First-principles data

crystal & space group & system & functional & calculated smallest direct gap [eV] & experimental value \\
\hline
ordered In$_{0.5}$Ga$_{0.5}$P & Pmn2$_{1}$, No. 31 & shear strain of +3% between the [001] and [100] directions & HSE06@PBE & 1.705 & unstrained In0.5Ga0.5P (alloy, F-43m): band gap 1.9 eV (295 K) \\
InGaAlSb$_{3}$ & Imm2, No. 44 & +1% strain applied along the [001] axis & GGA-PBEsol & 0.160 & - \\
BaSrHf2O6 & P4/mmm & at 12 GPa & HSE & 5.556 & - \\
WSeTe & - & sheet, +2.25% uniaxial strain along a shortest lattice vector, other dimensions held & HSE06@PBE & 1.817 & - \\
TlGeBrI$_{2}$ & Cm, No. 8 & - & WC & 0.881 & - \\
CaBr2 & Pnnm & on the lattice of CaCl2 & HSE06@PBE & 5.730 & - \\
BeY3PS4 & P-43m & - & GW (G₀W₀@PBE) & 2.665 & - \\
SnSi$_{6}$Ge$_{7}$ & R3, No. 146 & biaxially strained by +1.6% in the (0001) plane, cell otherwise fixed & SCAN & 1.150 & - \\
BN & P-6m2 & started as P-6m2 & DFT-LDA & 4.326 & BN (hexagonal (layered), P63/mmc): smallest direct gap 6.42 eV (film, 300 K, photocurrent excitation spectroscopy) \\
Lu$_{2}$O$_{3}$ & P6/mmm, No. 191 & - & GGA-PBE & 2.122 & Lu2O3 (cubic, Ia-3): band gap 5.8 eV \\
ZnGeN$_{2}$ & R$\bar{3}$m, No. 166 & - & HSE06@PBE & 2.101 & ZnGeN2 (Pna21): band gap 3.4 eV (vapor-liquid-solid grown, photoluminescence) \\
AlBN$_{2}$ & R3m, No. 160 & under biaxial strain of -1% in the (0001) plane & PBE0@PBE & 5.986 & - \\
orthorhombic NaO4Cl & Cmcm & - & PBE0@PBE & 8.810 & - \\
ordered HfS$_{0.5}$Se$_{1.5}$ & - & 2D slab & GGA-PBE & 0.738 & - \\
ordered MoS$_{0.5}$Se$_{1.5}$ & P3m1, No. 156 & shear strain of +4.5% between the [1$\bar{1}$00] and [11$\bar{2}$0] directions & GW (G₀W₀@PBE) & 1.601 & - \\
CuInS$_{2}$ & P6$_{3}$/mmc, No. 194 & - & MS2 & 1.330 & CuInS2 (tetragonal, I-42d): band gap 1.5 eV (direct) \\
ordered Sc$_{0.5}$Al$_{0.5}$N & P3m1, No. 156 & constrained to the GaAlN$_{2}$ lattice & GW (G₀W₀@PBE) & 4.351 & - \\
Cd4HgSe5 & I-4m2 & +1% biaxial strain in the (100) plane & HSE & 1.048 & - \\
Ga$_{2}$AlP$_{3}$ & P3m1, No. 156 & under biaxial strain of +2% in the (0001) plane & HSE06@PBE & 2.331 & - \\
Ge$_{2}$ZrTiO$_{6}$ & I4mm, No. 107 & external pressure of 5 GPa & HSE & 3.430 & - \\
LuYO3 & P3m1 & - & r²SCAN & 5.089 & - \\
BaSrZr$_{2}$O$_{6}$ & P4/mmm, No. 123 & under biaxial strain of +2% in the (001) plane & HSE06@PBE & 5.278 & - \\
SiZrO$_{4}$ & P$\bar{4}$m2, No. 115 & external pressure of 3 GPa & GW (G₀W₀@PBE) & 3.613 & - \\
CdZn5S5Se & P3m1 & -2% biaxial strain in the (11-20) plane & PBE+D3 & 1.501 & - \\